## A15 Ti3Ir in Pm-3n
PBEsol results
local spin moment on Ti: 0.00 μ_B

## A15 Mo3Ga in Pm-3n
r2SCAN+rVV10 results
formation enthalpy: -0.2 eV atom⁻¹
observed: formation enthalpy -66.4 kJ/mol (powder, high-temperature direct synthesis calorimetry)

## C1b MnNiSb
r2SCANh results
V/N: 17 Å3/atom
observed: volume 17.35 Å³/atom (diffraction)

## thio-LISICON Li4GeS4
B3LYP results
calculated band-gap energy: 4.0 eV
observed: band gap 4.13 eV (orthorhombic)